T′-CuPr2O4 (No. 139), (001) biaxial strain, ε = +2.4% / DFT-PBE / density of states within about 0.2 eV of the Fermi level: 1.731 states/eV per atom / spin polarisation near the Fermi level: 95.18 % / largest spin moment on one atom: 1.716 μB / energy relative to the unstrained cell: 16.42 meV/atom / mean in-plane stress, positive in tension: 8.251 GPa [experiment: unstrained CuPr2O4 (I4/mmm): ordered moment 0.4 μB (for Cu, at a low temperature, by neutron scattering)]
Ba2Ag2PBi (P-6m2), +0.75% biaxial strain in the (11-20) plane / DFT-PBE (remark: doubtful) / density of states within about 0.2 eV of the Fermi level: 0.084 states/eV per atom
Co3Fe3Si2 (No. 160) / BLYP / density of states within about 0.2 eV of the Fermi level: 0.504 states/eV per atom / spin polarisation near the Fermi level: -16.40 % / largest spin moment on one atom: 2.719 μB
Co3NiSi4 (R3) / DFT-PBE / density of states within about 0.2 eV of the Fermi level: 0.393 states/eV per atom
AuSbTeSe (R3m) / DFT (r2SCAN) / density of states within about 0.2 eV of the Fermi level: 0.311 states/eV per atom
Ti3CN2 (No. 71), (001) biaxial strain, ε = -1.6% / DFT-PBE / density of states within about 0.2 eV of the Fermi level: 0.354 states/eV per atom / energy relative to the unstrained cell: 9.722 meV/atom / mean in-plane stress, positive in tension: -10.07 GPa
CdAg7 (No. 65), (010) biaxial strain, ε = -1% / DFT (LDA) / density of states within about 0.2 eV of the Fermi level: 0.259 states/eV per atom / mean in-plane stress, positive in tension: -1.314 GPa
InAs (No. 12) / PBEsol+D3(BJ) / density of states within about 0.2 eV of the Fermi level: 0.518 states/eV per atom / mean Fermi velocity: 10.63 10⁵ m/s
TiSe2 (No. 137) / DFT (LDA) / density of states within about 0.2 eV of the Fermi level: 0.475 states/eV per atom
Ta (Im-3m), +3% biaxial strain in the (110) plane / DFT (LDA) / density of states within about 0.2 eV of the Fermi level: 1.472 states/eV per atom / mean Fermi velocity: 5.502 10⁵ m/s
CoCuAl2 (P4/mmm), at 2 GPa / WC / density of states within about 0.2 eV of the Fermi level: 0.404 states/eV per atom / mean Fermi velocity: 5.447 10⁵ m/s / spin polarisation near the Fermi level: 0.80 % / largest spin moment on one atom: 0.452 μB
VHfCN (No. 160) / r²SCAN+rVV10 / density of states within about 0.2 eV of the Fermi level: 0.440 states/eV per atom / mean Fermi velocity: 4.074 10⁵ m/s
InNi2Sc2 (No. 127) / DFT-PBE / density of states within about 0.2 eV of the Fermi level: 0.631 states/eV per atom
ordered Si0.5Ge0.5 (No. 194) / GFN1-xTB (tight binding) / density of states within about 0.2 eV of the Fermi level: 0.495 states/eV per atom / mean Fermi velocity: 6.308 10⁵ m/s / energy relative to the Cm structure: 386.3 meV/atom
Ga6BSi2 (No. 189) / DFT-PBE (remark: doubtful) / density of states within about 0.2 eV of the Fermi level: 0.353 states/eV per atom
WC-type NbN / DFT (LDA) / density of states within about 0.2 eV of the Fermi level: 0.124 states/eV per atom / energy relative to the wurtzite structure: -462.8 meV/atom
NiPt2Fe (No. 123), +2% strain along [001], no Poisson relaxation / DFT-PBEsol / density of states within about 0.2 eV of the Fermi level: 0.869 states/eV per atom / mean Fermi velocity: 3.439 10⁵ m/s / spin polarisation near the Fermi level: -54.45 % / largest spin moment on one atom: 3.135 μB / energy relative to the unstrained cell: 4.846 meV/atom / uniaxial stress, positive in tension: 6.032 GPa
hexagonal close-packed Sr / AM05 / density of states within about 0.2 eV of the Fermi level: 1.522 states/eV per atom / shear modulus (Hill average): 6.74 GPa / Young's modulus (Hill average): 16.97 GPa / energy relative to the fcc structure: 9.48 meV/atom / Poisson's ratio (Hill average): 0.259 / longitudinal speed of sound in a polycrystal: 2.769 km/s [experiment: Sr (Fm-3m): shear modulus 6.03 GPa, longitudinal speed of sound 2780 m/s (293 K); Sr (fcc, Fm-3m): Young's modulus 16 GPa, Poisson's ratio 0.28 (polycrystal, derived from measured elastic moduli)]
NbReGe2Si2 (Cm), -1% biaxial strain in the (001) plane / DFT-PBEsol / density of states within about 0.2 eV of the Fermi level: 0.236 states/eV per atom / energy relative to the unstrained cell: 4.005 meV/atom / mean in-plane stress, positive in tension: -4.380 GPa
WHfSi4 (No. 38) / DFT-PBEsol / density of states within about 0.2 eV of the Fermi level: 0.458 states/eV per atom
Pt3Co5Fe2 (No. 156) / DFT-PBE / density of states within about 0.2 eV of the Fermi level: 1.107 states/eV per atom / spin polarisation near the Fermi level: -58.64 % / largest spin moment on one atom: 2.633 μB
W7Ti (No. 65) / optB88-vdW / density of states within about 0.2 eV of the Fermi level: 0.586 states/eV per atom
L12 PtFe3 (No. 221) / vdW-DF-cx / density of states within about 0.2 eV of the Fermi level: 1.148 states/eV per atom / mean Fermi velocity: 3.191 10⁵ m/s / spin polarisation near the Fermi level: -37.96 % / largest spin moment on one atom: 2.597 μB [experiment: ordered moment 2.7 μB (ordered fcc, for Fe)]
SiC (No. 15) / DFT-PBEsol (remark: doubtful: the cells may differ in a second way, such as a distortion that only some of them made, so their differences needn't come from the stated change) / density of states within about 0.2 eV of the Fermi level: 0.104 states/eV per atom
TlIn3SbBi3 (No. 38), (001) biaxial strain, ε = -1.5% / DFT-PBE (remark: doubtful) / density of states within about 0.2 eV of the Fermi level: 0.301 states/eV per atom
Ru2AsS (No. 25) / DFT-PBEsol / density of states within about 0.2 eV of the Fermi level: 0.512 states/eV per atom / mean Fermi velocity: 3.587 10⁵ m/s
CaC2-type LaC2, at 4 gigapascals / r²SCAN+D4 / density of states within about 0.2 eV of the Fermi level: 0.311 states/eV per atom / mean Fermi velocity: 7.812 10⁵ m/s
hexagonal TiB2 / revPBE / density of states within about 0.2 eV of the Fermi level: 0.125 states/eV per atom
NbTiGe2 (No. 65) / LAK / density of states within about 0.2 eV of the Fermi level: 0.494 states/eV per atom / mean Fermi velocity: 4.398 10⁵ m/s
Pb2Si3C3Sn2 (No. 160), at 16 gigapascals / DFT (r2SCAN) / density of states within about 0.2 eV of the Fermi level: 0.260 states/eV per atom
HfZr2TiN4 (C2/m), +1% uniaxial strain along [001] / DFT (r2SCAN) / density of states within about 0.2 eV of the Fermi level: 0.367 states/eV per atom / energy relative to the unstrained cell: 1.234 meV/atom / uniaxial stress, positive in tension: 3.543 GPa
SnEuN2 (No. 156), (10-10) biaxial strain, ε = -1% / DFT-PBE / density of states within about 0.2 eV of the Fermi level: 1.093 states/eV per atom / mean Fermi velocity: 0.872 10⁵ m/s / spin polarisation near the Fermi level: 88.47 % / largest spin moment on one atom: 6.332 μB / energy relative to the unstrained cell: 1.256 meV/atom / mean in-plane stress, positive in tension: -1.033 GPa